{"formula": "triclinic Al6PAs3Sb2", "sg": "#1", "xc": "GGA-PBE", "lattice constant a [Å]": 4.140, "cell parameter along the b axis [Å]": 8.297, "c-axis lattice parameter [Å]": 9.240}
{"formula": "FeCoNi", "sg": "P3m1", "xc": "GGA-PBE", "lattice constant a [Å]": 4.001, "c-axis lattice parameter [Å]": 2.438, "mass density [g/cm³]": 8.526, "mean NN distance [Å]": 2.409, "min. internuclear distance [Å]": 2.395}
{"formula": "rhombohedral Mo6SbS8", "sg": "#148", "xc": "GGA-PBEsol", "lattice constant a [Å]": 9.081, "c-axis lattice parameter [Å]": 11.16}
{"formula": "orthorhombic InAlPSb", "sg": "#25", "case": "Si incorporated on the In sublattice (Si_{In}), 1 in every 8 substituted", "xc": "GGA-PBE", "lattice constant a [Å]": 4.211, "cell parameter along the b axis [Å]": 4.342, "c-axis lattice parameter [Å]": 6.037, "average distance from the dopant site to its 4 nearest neighbors [Å]": 2.495, "relative change in mean atomic volume [%]": -1.312}
{"formula": "monoclinic As2Sb2SeTe5", "sg": "#8", "case": "P incorporated on the Te sublattice (P_{Te}) (site 3 of 5), 1 in every 15 substituted", "xc": "GGA-PBE", "lattice constant a [Å]": 7.186, "cell parameter along the b axis [Å]": 4.143, "c-axis lattice parameter [Å]": 20.25, "average distance from the dopant site to its 6 nearest neighbors [Å]": 2.901, "relative change in mean atomic volume [%]": -2.461}
{"formula": "TaNbP2", "sg": "Imm2", "case": "Hf substituting for Ta, 20% Hf", "xc": "r²SCAN", "lattice constant a [Å]": 3.335, "cell parameter along the b axis [Å]": 3.355, "c-axis lattice parameter [Å]": 11.47, "average distance from the dopant site to its 6 nearest neighbors [Å]": 2.580, "relative change in mean atomic volume [%]": 1.292}
{"formula": "trigonal triniobium octachloride", "sg": "#164", "xc": "PBE+D3(BJ)", "lattice constant a [Å]": 6.712, "c-axis lattice parameter [Å]": 12.14, "experiment": "a = 6.744, c = 12.268 Å (hexagonal)"}
{"formula": "In4AlSb5", "sg": "Cm", "xc": "r²SCAN", "lattice constant a [Å]": 7.932, "cell parameter along the b axis [Å]": 22.89, "c-axis lattice parameter [Å]": 4.583, "mass density [g/cm³]": 5.354, "mean NN distance [Å]": 2.771, "mean bond length at the Al site for 4-fold coordination [Å]": 2.700}
{"formula": "tetragonal TiCuAl4", "sg": "#139", "xc": "GGA-PBEsol", "lattice constant a [Å]": 6.328, "c-axis lattice parameter [Å]": 5.481}
{"formula": "wurtzite CdS", "sg": "P63mc", "xc": "r²SCAN", "lattice constant a [Å]": 4.168, "c-axis lattice parameter [Å]": 6.773, "mass density [g/cm³]": 4.709, "mean NN distance [Å]": 2.547, "min. internuclear distance [Å]": 2.547, "experiment": "a = 4.16, c = 6.76 Å (wurtzite, 300 K), density = 4.82 g/cm³ (greenockite, hexagonal)"}
{"formula": "demicheleite-(Br) (bismuth sulfide bromide)", "sg": "#62", "xc": "PBE+D3(BJ)", "lattice constant a [Å]": 8.147, "cell parameter along the b axis [Å]": 4.053, "c-axis lattice parameter [Å]": 9.706, "experiment": "a = 8.02, b = 4.01, c = 9.7 Å (diffraction, on the paper's own axes)"}
{"formula": "trigonal In3Ga3P5As", "sg": "#156", "xc": "GGA-PBE", "lattice constant a [Å]": 4.077, "c-axis lattice parameter [Å]": 20.08}